Calculated properties

compound & symmetry & system & method & remark & calculated bandgap energy [eV] & measured \\
\hline
C11b NbSi2 & I4/mmm & - & HSE03 & - & 0.00 & NbSi2 (P6222): band gap = 0 eV (a metal, no gap) \\
Pb2FeNbO6 & Fm-3m & +2.4% uniaxial strain along [110] & TPSS & not the ground state & 0.21 & unstrained PbFe0.5Nb0.5O3 (perovskite, Cm): band gap = 2.55 eV (powder, UV-Vis spectroscopy) \\